Calculated properties

Li2MoO3(TeO3) in P21/c (on the r2SCAN structure) was studied in G0W0@HSE06, where its calculated direct band gap equals 5.63 eV.

α-tungsten hexachloride was studied in B3LYP (remark: it relaxed far from the starting structure), where its unit cell dimension a equals 10.045 angstrom and its cell length c equals 26.205 angstrom. As measured, it has a = 6.1, c = 16.71 Å (α).

SnP2S6 in R3, no. 146 was studied in hybrid DFT (HSE06), where its unit cell dimension a equals 6.071 angstrom and its cell length c equals 22.073 angstrom. As measured, it has a = 5.999, c = 19.424 Å (layered rhombohedral R3, hexagonal setting).

Within DFT (r2SCAN), hexagonal close-packed thulium is found to have a bulk modulus K of 46 GPa. Experiment gives it a bulk modulus of 45.6 GPa (298 K).

InSmBa2Te5 in Cmc2_1, no. 36 was studied in revTPSS, where its volume equals 37 Å³/atom. In experiments on it, the volume is 35.76 Å³/atom (153 K, diffraction).

cubic V4GaSe8 was studied in r2SCAN+D3, where its net spin moment equals 0.4 Bohr magnetons per atom. In experiments on V4GaSe8 (rhombohedral distorted lacunar spinel, R3m), the saturation moment per atom is 0.06538 μB (1.8 K, SQUID magnetometry).

B1 lutetium mononitride (r²SCAN-relaxed geometry) was studied in hybrid DFT (HSE06), where its calculated band gap Eg equals 0.8 eV. In experiments on LuN (Fm-3m), the band gap is 1.6 eV (rock-salt).

Within optB88-vdW, cerium dialuminide in Fd-3m, no. 227 is found to have a net spin moment of 0.3 Bohr magnetons per atom.

nickel tantalate in P4_2/mnm, no. 136 was studied in r2SCAN+U, where its volume equals 11 Å³/atom. In the lab, it shows a volume of 11.33 Å³/atom (diffraction).

α-manganese(II) orthosilicate was studied in r2SCAN+U, where its spin contribution to the Mn magnetic moment equals 4.26 μB. In experiments on Mn2SiO4 (Pnma), the ordered moment is 2.56 μB (tephroite, single crystal, for Mn, 20 K, M1 site, antiferromagnetic component, in applied magnetic field, polarized neutron diffraction).

Within SCAN, cubic potassium trifluorozincate is found to have a single-crystal elastic constant C33 of 160 GPa, a single-crystal elastic constant C44 of 35.4 GPa and a single-crystal elastic constant C66 of 35.4 GPa. Measurements on it find a C44 of 38.1 GPa.

kagome-staircase nickel orthovanadate was studied in optB86b-vdW, where its spin contribution to the Ni magnetic moment equals 1.45 μB. Measurements on it find an ordered moment of 2.4 μB (single crystal, for Ni, 0.1 K, single-crystal neutron diffraction).

Within PBE+D3, β-Ga2O3 in C2/m is found to have a unit cell dimension a of 12.353 angstrom, a unit cell dimension b of 3.067 angstrom, a cell length c of 5.848 angstrom and a lattice parameter β of 103.69 deg. In the lab, it shows a = 4.982, c = 13.433 Å (298 K, on the paper's own axes).

V4Ag11KO16 in Pbca, no. 61 was studied in PBE0, where its calculated direct band gap equals 3.09 eV.

Within r2SCAN+rVV10, YAB (yttrium aluminum borate) is found to have a volume of 9 Å³/atom. Experiment gives it a volume of 9.03 Å³/atom (diffraction).

Within revPBE, sillenite-type bismuth silicon oxide is found to have a single-crystal elastic constant C33 of 81.7 GPa, a single-crystal elastic constant C44 of 7.9 GPa and a single-crystal elastic constant C66 of 7.9 GPa. Measurements on it find a C44 of 25 GPa (295 K, piezoelectric resonance).

Within vdW-DF3-opt2, L21 InZrPd2 is found to have a formation enthalpy of -0.7 eV per atom.

Within hybrid DFT (HSE06), half-Heusler NiHoSb (remark: 4f levels left out) is found to have a calculated direct band gap of 1.54 eV.

thorium(IV) nitride in R-3m, no. 166 was studied in HSE06+D3, where its calculated direct band gap equals 2.80 eV.

Cs4GeP4Se12 in Pca2_1, no. 29 was studied in DFT-PBE (remark: it relaxed far from the starting structure), where its formation enthalpy equals -0.6 eV per atom.

ReO3-type scandium trifluoride was studied in LAK, where its formation enthalpy equals -4.3 eV per atom. Experiment gives ScF3 (Pm-3m) a formation enthalpy of -389.4 kcal/mol (298 K).

cubic aluminum antimonide was studied in LAK, where its longitudinal sound speed equals 4.92 km s⁻¹, its transverse sound velocity equals 2.90 km s⁻¹ and its Debye temp. equals 303 K. Measurements on AlSb (F-43m) find a longitudinal speed of sound of 4.91 km/s, a transverse speed of sound of 2.84 km/s and a Debye temperature of 292 K (zincblende, 300 K).

Within DFT-PBEsol, alpha-niobium dioxide is found to have a unit cell dimension a of 13.632 angstrom and a cell length c of 5.995 angstrom. In the lab, it shows a = 13.7, c = 5.99 Å (powder neutron diffraction).

beta-pyrochlore Os2RbO6 was studied in AM05, where its volume equals 14 Å³/atom. When it is measured, the volume is 14.34 Å³/atom (2 K, diffraction).